Simulation summary

Calculations on Pd4Pt3Fe8Mn [#99] with DFT (PBEsol) yield a vt (polycrystal) of 2.852 km/s and an elastic Debye temperature θD of 401.3 K.
Calculations on ZrPt5Co2 [I4/mmm] with r2SCAN meta-GGA yield a vt (polycrystal) of 2.319 km/s and an elastic Debye temperature θD of 314.6 K.
Calculations on NbScN2 [#156] with PET-OMAD-S (machine-learned potential) yield a vt (polycrystal) of 4.680 km/s and an elastic Debye temperature θD of 701.8 K.
With PET-MAD-S 1.6 (machine-learned potential), we obtain for Zn2BaRb2S4 [#1] a vt (polycrystal) of 2.101 km/s and an elastic Debye temperature θD of 226.3 K.
With PET-OMat-S (machine-learned potential), we obtain for CdAg2GeSeTe3 [#40] a vt (polycrystal) of 1.544 km/s and an elastic Debye temperature θD of 163.2 K.
Calculations on NiScC2 [#38] with r2SCAN meta-GGA yield a vt (polycrystal) of 4.560 km/s and an elastic Debye temperature θD of 687.5 K.
Calculations on Ni6VGe6 [#191] (at the lattice parameters of HfNi6Ge6) with r2SCAN meta-GGA yield a vt (polycrystal) of 2.927 km/s and an elastic Debye temperature θD of 411.2 K.
With PET-OMat-S (machine-learned potential), we obtain for TiLi2Ag2S4 [#8] a vt (polycrystal) of 2.062 km/s and an elastic Debye temperature θD of 246.4 K.
Calculations on Bi4Mg2CaSrCs4 [#1] with SevenNet-0 (machine-learned potential) (remark: doubtful: it relaxed to a cell whose proportions differ from the given one's by over 8%) yield a vt (polycrystal) of 1.257 km/s and an elastic Debye temperature θD of 117.7 K.
With DFT (PBEsol), we obtain for AuPd3 [Cmmm] a vt (polycrystal) of 1.859 km/s and an elastic Debye temperature θD of 252.6 K.
Calculations on HgZnCdMgS4 [#25] with r2SCAN meta-GGA yield a vt (polycrystal) of 2.075 km/s and an elastic Debye temperature θD of 243.4 K.
Calculations on LaSrAsSe [#5] with PET-MAD-S 1.6+D3(BJ) (machine-learned potential) yield a vt (polycrystal) of 2.586 km/s and an elastic Debye temperature θD of 274.9 K.
With PET-OMAD-S (machine-learned potential), we obtain for HfV2C2 [C2] a vt (polycrystal) of 3.750 km/s and an elastic Debye temperature θD of 545.3 K.
Calculations on GaInZnSe2Te2 [#5] with r2SCAN meta-GGA yield a vt (polycrystal) of 1.950 km/s and an elastic Debye temperature θD of 209.3 K.
Calculations on Al8P5As3 [#38] (at the lattice parameters of Al8P5Sb3) with DFT (PBEsol) yield a vt (polycrystal) of 3.962 km/s and an elastic Debye temperature θD of 455.0 K.
Calculations on CsCl-type RuSi [#221] with DFT (PBEsol) yield a vt (polycrystal) of 3.687 km/s and an elastic Debye temperature θD of 530.9 K.
Calculations on AlCo2Mn [#123] with PET-OMat-S (machine-learned potential) yield a vt (polycrystal) of 3.673 km/s and an elastic Debye temperature θD of 539.1 K.
With r2SCAN meta-GGA, we obtain for Mn2Fe3Pt5 [P4/mmm] (remark: not the ground state) a vt (polycrystal) of 2.372 km/s and an elastic Debye temperature θD of 325.5 K.
With r2SCAN meta-GGA, we obtain for Al10WTi [#149] a vt (polycrystal) of 4.163 km/s and an elastic Debye temperature θD of 550.8 K.
With HSE03, we obtain for Ni3Al [Cmmm] a vt (polycrystal) of 3.055 km/s and an elastic Debye temperature θD of 458.2 K. In experiments on Ni3Al (Cu3Au type, Pm-3m), the Debye temperature is 467 K (calorimetric, from fit at 10 to 15 K).
With DFT (PBEsol), we obtain for Cs2Au2HfSe4 [C222] a vt (polycrystal) of 1.500 km/s and an elastic Debye temperature θD of 160.4 K.
With DFT (PBEsol), we obtain for RuSrO3 [#11] a vt (polycrystal) of 3.348 km/s and an elastic Debye temperature θD of 481.3 K. In experiments on RuSrO3 (Pnma), the transverse speed of sound is 3.08 km/s (at 97% of the theoretical density, at room temperature, by ultrasonic pulse-echo, on a sintered polycrystal). In experiments on RuSrO3 (orthorhombic distorted perovskite, Pnma), the Debye temperature is 368 K (ceramic, calorimetric, thermal relaxation calorimetry).
With SevenNet-0+D3(BJ) (machine-learned potential), we obtain for ZrHf3O8 [#2] a vt (polycrystal) of 2.832 km/s and an elastic Debye temperature θD of 437.9 K.
With DFT (PBEsol), we obtain for AgYTe2 [#12] a vt (polycrystal) of 1.645 km/s and an elastic Debye temperature θD of 177.9 K.